Simulation summary

Ca₂₇(SeO)(O₂)₂₆ in No. 107 was studied in DFT-r2SCAN, where its mean atomic volume equals 12.6 Å3/atom.

ScAl7C32N16H32Br24 in C2 was studied in r2SCAN+D4, where its mean atomic volume equals 15.6 Å3/atom.

Au₂TiAl in No. 225 was studied in r2SCAN+rVV10, where its mean atomic volume equals 16.3 Å3/atom.

LaPt₄Zn₆ in No. 187 was studied in DFT-r2SCAN, where its mean atomic volume equals 16.9 Å3/atom.

Within DFT-r2SCAN, Mn5Si3-type Ti₅Si₃ (no spin) is found to have a mean atomic volume of 15.3 Å3/atom. As measured, Ti5Si3 (P63/mcm) has a volume of 15.57 Å³/atom (diffraction).

LuWN2 in Pnma was studied in DFT-r2SCAN, where its mean atomic volume equals 11.5 Å3/atom.

Within r2SCAN+rVV10, PrCd₂Sn in No. 123 is found to have a mean atomic volume of 25.0 Å3/atom.

Within DFT-r2SCAN, Na3La9O3(BO3)8 in P-62m is found to have a mean atomic volume of 12.7 Å3/atom. In the lab, it shows a volume of 12.73 Å³/atom (diffraction).

Sc3SnB in Pm-3m was studied in r2SCAN+rVV10, where its mean atomic volume equals 19.9 Å3/atom. Measurements on it find a volume of 19.10 Å³/atom (diffraction).

Within r2SCAN+U, Fe₁₀O₁₁ in No. 2 is found to have a mean atomic volume of 10.4 Å3/atom.

La₃Ni in No. 62 was studied in DFT-r2SCAN, where its mean atomic volume equals 30.5 Å3/atom.

Within DFT-r2SCAN, Ta5H3 in P1 is found to have a mean atomic volume of 12.2 Å3/atom.

In₅Ge in No. 65 was studied in DFT-r2SCAN, where its mean atomic volume equals 25.5 Å3/atom.

Within r2SCAN+rVV10, MgZn3Te4 in I-42m is found to have a mean atomic volume of 29.5 Å3/atom.

AlCr₄Se₈ in No. 216 was studied in DFT-r2SCAN, where its mean atomic volume equals 21.7 Å3/atom.

Cu2Ga2Se3S in C2 was studied in HSEsol, where its mean atomic volume equals 20.6 Å3/atom.

Ti4MoC4 in I4/m was studied in DFT-r2SCAN, where its mean atomic volume equals 11.2 Å3/atom.

Within DFT-r2SCAN, sodalite-type Ca₄Al₆O₁₂Te is found to have a mean atomic volume of 16.7 Å3/atom.

CuAlTeSe in No. 9 was studied in r2SCAN+rVV10, where its mean atomic volume equals 24.1 Å3/atom.

Ti₁₀Sn₃Sb₃ in No. 189 was studied in DFT-r2SCAN, where its mean atomic volume equals 18.9 Å3/atom.

YCo₄B in No. 191 was studied in revTPSS, where its mean atomic volume equals 11.9 Å3/atom. In the lab, YCo4B (P6/mmm) shows a volume of 12.54 Å³/atom (diffraction).

Within BEEF-vdW, CaGdO₂ in No. 166 is found to have a mean atomic volume of 14.7 Å3/atom.

Within HSE06+D3, MgInBr₃ in No. 62 is found to have a mean atomic volume of 27.3 Å3/atom. Experimentally, MgInBr3 (Pnma) has a volume of 28.69 Å³/atom (diffraction).

Within DFT-r2SCAN, ordered Mg₀.₈Zn₀.₂S in No. 119 is found to have a mean atomic volume of 22.0 Å3/atom.